Simulation summary

La2OSeF2 (R-3m) by r²SCAN → magnetization M 0.0 Bohr magnetons per atom
ScAl3N4 (Amm2) by HSE06 → calculated minimum direct energy gap 4.37 eV
In2AlP3 (Imm2) by r²SCAN → shear modulus 39 GPa, Young's modulus 101 GPa
VP2O7 (C2/c) by Boltzmann equation in r²SCAN+U → relative contribution of phonon coherences to the lattice thermal conductivity at 600 K (BTE, r2SCAN+U) 14.25 %, r2SCAN+U BTE mode-averaged phonon linewidth normalized by frequency at 600 K 2.74 %
KCo2P2 (I4/mmm) by GGA-PBEsol → logarithmically averaged phonon energy ħω_log 23.2 meV, λ⟨ω²⟩ 163 meV²
AuSi (P63/mmc), (0001) surface by r²SCAN (remark: perhaps lowered by a distortion) → surface formation energy 0.4 J m-2
murdochite-type Mg6MnO8 by r²SCAN+U → calculated energy band gap 3.3 eV
Ho5S4 (R-3m) by r²SCAN → crystallographic density D_x 7.94 g/cm³, density of states at the Fermi level 0.52 per eV per atom
SbP3O9 (Cc) by HSE06 → calculated energy band gap 6.0 eV
CaMnO3 (Pnma) by r²SCAN+U → calculated energy band gap 1.6 eV [experiment: band gap 1.55 eV (onset of optical conductivity)]
Sr2La2O5 (Cmce) by r²SCAN → max. principal κ_L (300 K, BTE, r2SCAN) 2.30 W/(m K), isotope-pure κ_ph at T = 300 K, averaged over directions (BTE, r2SCAN) 2.15 W/(m K), Γ_4ph/Γ_total of heat-carrying phonons at 300 K (r2SCAN, BTE) 10.7 %, thermal-conductivity-weighted median phonon mean free path at 300 K from r2SCAN BTE calculations 10.3 nm, lattice thermal conductivity along the a axis at 300 K from the Boltzmann transport equation with r2SCAN 2.28 W/(m K), lattice thermal conductivity along the b axis at 300 K (BTE, r2SCAN) 1.88 W/(m K)
Mg2Pd5Al (Pbam) by r²SCAN → crystallographic density D_x 8.48 g/cm³, E_compound − E_competing phases -45 meV/atom, atomisation energy per atom 4.20 eV/atom, density of states at the Fermi level 0.20 per eV per atom
YPd7As2 (I4/mmm) by r²SCAN → crystallographic density D_x 9.64 g/cm³, E_compound − E_competing phases 23 meV/atom, atomisation energy per atom 4.46 eV/atom, density of states at the Fermi level 0.46 per eV per atom
Bi2W3O12 (P21/c) by HSE06 → calculated minimum direct energy gap 4.50 eV, calculated SOC-corrected band gap 4.01 eV, crystallographic density D_x 7.92 g/cm³, E_compound − E_competing phases 18 meV/atom
Sc2SbTe (P63/mmc) by linear response in r²SCAN → electron-phonon coupling constant 0.27
BaZr(BO3)2 (R-3c) by HSE06 → ΔH_f -3.1 eV/atom